{"compound": "monoclinic CoF3", "space_group": "#15", "method": "r2SCAN", "magnetization M [μB/atom]": 0.00}
{"compound": "orthorhombic AlLiC", "space_group": "#62", "system": "compare: mixture", "method": "LDA", "band gap calculated within the local density approximation [eV]": 0.90}
{"compound": "monoclinic Mn3Co2LiO8", "space_group": "#8", "method": "r2SCAN", "volume per atom [Å^3/atom]": 9.9}
{"compound": "monoclinic Ti2LiCl6", "space_group": "#5", "method": "r²SCAN+U+rVV10", "E_hull (compound itself excluded from the hull) [meV/atom]": 29}
{"compound": "cubic U4O9", "space_group": "#221", "method": "r²SCAN+U", "B0 [GPa]": 232}
{"compound": "U2B3C2", "space_group": "Cmmm", "method": "r2SCAN", "volume per atom [Å^3/atom]": 11.9}
{"compound": "trigonal PtRb2As2S6", "space_group": "#147", "method": "HSE06", "computed minimum vertical gap between the valence and conduction bands [eV]": 2.16}
{"compound": "tetragonal Cu2Te", "space_group": "#129", "measured": "Cu2Te (phase not stated): formation enthalpy = -10 kcal/mol (298 K)", "method": "the learned potential PET-MAD, at its own relaxed structure and not DFT's", "MLIP-relaxed volume [Å^3/atom]": 17.32, "formation energy ΔEf with structures relaxed and evaluated by a machine-learned interatomic potential [eV atom⁻¹]": 0.042, "formation energy with respect to competing phases, with relaxations and energies from the same ML interatomic potential [meV/atom]": 114}
{"compound": "B1 PbSe", "measured": "volume = 28.71 Å³/atom (diffraction)", "method": "r2SCAN", "volume per atom [Å^3/atom]": 29.5}
{"compound": "orthorhombic Zr3N3I2", "space_group": "#71", "method": "r²SCAN+rVV10", "calculated density [g/cm³]": 5.70, "E_hull (compound itself excluded from the hull) [meV/atom]": 222, "crystal binding energy relative to isolated atoms [eV atom⁻¹]": 5.94, "electronic density of states at the Fermi level N(EF) [per eV per atom]": 0.11}
{"compound": "monoclinic Mn3O2F6", "space_group": "#12", "method": "r²SCAN+U", "calculated density [g/cm³]": 4.20, "E_hull (compound itself excluded from the hull) [meV/atom]": 53}
{"compound": "CaB2O4", "space_group": "Pbcn", "method": "G0W0 with the Bethe-Salpeter equation (from r²SCAN)", "lowest direct exciton energy (G0W0+BSE) [eV]": 7.64, "computed exciton binding energy Eb accounted for in the optical band gap [eV]": 1.00}
{"compound": "rhombohedral ScCu3S3", "space_group": "#148", "method": "HSE06", "magnetization M [μB/atom]": 0.00}
{"compound": "rhombohedral TiNa2Br6", "space_group": "#148", "method": "r²SCAN+rVV10", "calculated density [g/cm³]": 3.76, "E_hull (compound itself excluded from the hull) [meV/atom]": 16, "crystal binding energy relative to isolated atoms [eV atom⁻¹]": 3.30}
{"compound": "tetragonal Ta5As4", "space_group": "#87", "method": "r2SCAN", "magnetization M [μB/atom]": 0.00}
{"compound": "BaAuTeF", "space_group": "Cmme", "method": "DD-r²SCANH with spin-orbit coupling", "bandgap difference (lowest direct − fundamental, DD-r2SCANH) [eV]": 0.01}